Simulation summary

Crystal  Space group  Case  experiment  Functional  Remark  Ionization potential (IP) [eV]
zincblende tin monocarbide  -  (110) surface plane, H-capped slab of thickness 3.6 Å  -  HSE06+D3(BJ)  -  5.5
thortveitite-type indium digermanate  -  (110) surface plane, thickness t = 5.3 Å  -  PBEsol  -  7.2
TlRbTe  Pnma, orthorhombic  (010) surface plane, thickness t = 5.1 Å  -  r²SCAN+D3(BJ)  -  2.9
Al2NP  P-4m2  (100) surface, 16.0 Å film  -  PBEsol+D3  -  4.8
BN  F-43m  (110) surface, 9.0 Å film  -  PBE  -  6.7
β-trisilicon tetranitride  P6_3/m, hexagonal  (0001) surface plane, thickness t = 7.3 Å  -  PW91  -  5.8
diantimony tritelluride (Sb2Te3)  R-3m, rhombohedral  ultrathin sheet, 3-layer-thick film  -  HSE06  -  4.7
BiBe2I  P3m1, trigonal  (11-20) surface plane, thickness t = 10.3 Å  -  PBEsol  doubtful: the cells may differ in a second way, such as a distortion that only some of them made, so their differences needn't come from the stated change  4.7
Sn3S2O4  -  ultrathin sheet  -  HSE03  -  8.2
W4S3O5  -  neutral O vacancy (site 3 of 4) in a sheet, 36-atom cell  -  r2SCAN  doubtful  5.3
dicesium tin hexaiodide double perovskite  -  (111) surface plane, thickness t = 20.9 Å  Cs2SnI6 (Fm-3m): ionisation energy = 5.94 eV (powder, 300 K, UPS)  HSE06@PBE  -  6.3
indium monophosphide (InP)  -  thin film exposing the (110) face, ≈8 Å thick, P → N substitution at the outermost P sites  -  PBE  -  4.8
ordered Cd0.4Zn0.6S  R3m, rhombohedral  (11-20) surface plane, thickness t = 5.9 Å  -  PBEsol  -  6.1
wurtzite magnesium monoxide  P6_3mc, hexagonal  (11-20) surface plane, thickness t = 6.6 Å  MgO (Fm-3m): ionisation energy = 6.7 eV (MIES)  vdW-DF-C09  -  5.5
boron monophosphide (BP)  -  Si on the B site in a sheet, 1-in-16 replacement  -  PBE  -  4.9
zinc-blende CdS  F-43m  (110) surface, 16.7 Å film  CdS (phase not stated): ionisation energy = 6.7 eV (single crystal, (110) face, 1x1 surface)  r2SCAN  -  6.3
Sn2TiS4Se2  Cm, monoclinic  ultrathin sheet, thickness 1 layer  -  rVV10  doubtful  6.1
Sc2S2Se  I-4m2, tetragonal  (100) surface plane, thickness t = 7.6 Å  -  HSE06+D3(BJ)  -  6.1
Bi2Ca2Sr2O  Imm2, orthorhombic  (100) surface plane, thickness t = 9.6 Å  -  PBEsol  -  3.0
La2SO6  C2/c, monoclinic  (001) surface plane, thickness t = 15.9 Å  -  PBE  -  4.7
ordered CdS0.5Se0.5  R-3m, rhombohedral  (11-20) surface plane, thickness t = 7.9 Å  -  PBEsol  -  5.3
alpha-cristobalite silicon(IV) oxide  P4_12_12, tetragonal  (100) surface plane, thickness t = 5.0 Å  SiO2 (amorphous): ionisation energy = 9.4 eV  AM05  -  8.5
ordered GaP0.5As0.5  C2/m, monoclinic  (100) surface plane, thickness t = 13.1 Å  -  PBE  -  4.5
β-gallium sesquioxide  C2/m, monoclinic  (001) surface plane, thickness t = 11.2 Å  -  r2SCAN  -  7.1